Calculated properties

Hf2TiN3 [C2/m]
functional: WC
volume: 10.9 Å³ per atom

Pb$_{2}$TeSeO$_{6}$ [Pm, no. 6], under uniaxial strain of -1% in the [010] direction
functional: GGA-PBEsol
volume: 16.1 Å³ per atom

ScGaAl2O6 [R3], R3 order with 75% unlike pairs
functional: SevenNet-l3i5 (machine-learned potential)
volume: 9.8 Å³ per atom

MgZnO$_{2}$ [C2/m, no. 12], at a pressure of 10 GPa
functional: r2SCAN meta-GGA
volume: 9.0 Å³ per atom

B2 iron monoaluminide, +1% biaxial strain parallel to (001)
functional: GGA-PBE
volume: 12.1 Å³ per atom
observed: unstrained FeAl (Pm-3m): volume 12.32 Å³/atom (diffraction)

FeCo$_{6}$ [R$\bar{3}$m, no. 166], +0.75% biaxial strain parallel to (0001)
functional: GGA-PBEsol
volume: 10.6 Å³ per atom

SiGe7 [Amm2], +2% uniaxial strain along [010]
functional: GGA-PBE
volume: 23.8 Å³ per atom

Cd$_{3}$SeTe$_{2}$ [Imm2, no. 44], -1.5% biaxial strain parallel to (010)
functional: r2SCAN meta-GGA
volume: 32.5 Å³ per atom

GeS (germanium monosulfide) [R3m, no. 160], -2% biaxial strain parallel to (0001)
functional: DFT-LDA
volume: 18.3 Å³ per atom
observed: unstrained GeS (Pnma): volume 20.48 Å³/atom (diffraction)

InAl$_{5}$N$_{5}$Sb [P3m1, no. 156]
functional: MACE-MPA-0 (machine-learned potential)
volume: 13.7 Å³ per atom

Au$_{4}$AgIn$_{2}$Sn [Pmm2, no. 25], under uniaxial strain of -1.5% in the [100] direction
functional: r2SCAN meta-GGA
volume: 20.6 Å³ per atom

WTa$_{3}$SeTe$_{7}$ [Pm, no. 6]
functional: r2SCAN+rVV10
volume: 25.9 Å³ per atom

InGa$_{2}$AlO$_{6}$ [R3, no. 146], R3 ordered phase, 50% dissimilar pairs
functional: PET-OMAD-S (machine-learned potential)
volume: 10.1 Å³ per atom

CdHgI4 [P-4m2], -1.5% biaxial strain in the (001) plane
functional: PBE+D3(BJ)
volume: 39.9 Å³ per atom

ScBiTi2O6 [R3]
functional: r2SCAN+rVV10
volume: 11.7 Å³ per atom

SrPbTi$_{2}$O$_{6}$ [Fm$\bar{3}$m, no. 225], under uniaxial strain of -0.75% in the [111] direction
functional: GGA-PBE
volume: 12.3 Å³ per atom

MoSeTe [P3m1, no. 156]
functional: DFT-LDA
volume: 22.1 Å³ per atom

α-tin [Fd$\bar{3}$m, no. 227]
functional: AM05
volume: 35.3 Å³ per atom
observed: volume 34.19 Å³/atom (diffraction)

Ga$_{4}$P$_{3}$Sb [Amm2, no. 38], under uniaxial strain of +0.5% in the [100] direction
functional: PET-OMAD-S (machine-learned potential)
volume: 22.1 Å³ per atom

HfVO$_{4}$ [Pc, no. 7], -0.75% biaxial strain parallel to (010)
functional: GGA-PBEsol
volume: 10.4 Å³ per atom

monoclinic sodium hydroxide [P2$_{1}$/m, no. 11]
functional: r2SCAN+D4
volume: 10.2 Å³ per atom
observed: volume 10.98 Å³/atom (diffraction)

Zn$_{2}$SeTe [R3m, no. 160]
functional: GGA-PBEsol
volume: 25.1 Å³ per atom

TiNi (nitinol) [P$\bar{6}$m2, no. 187]
functional: GGA-PBEsol
volume: 13.2 Å³ per atom
observed: TiNi (P21/m): volume 13.64 Å³/atom (diffraction)

Al$_{3}$As$_{2}$Sb [P3m1, no. 156]
functional: PET-OMat-S+D3(BJ) (machine-learned potential)
volume: 24.8 Å³ per atom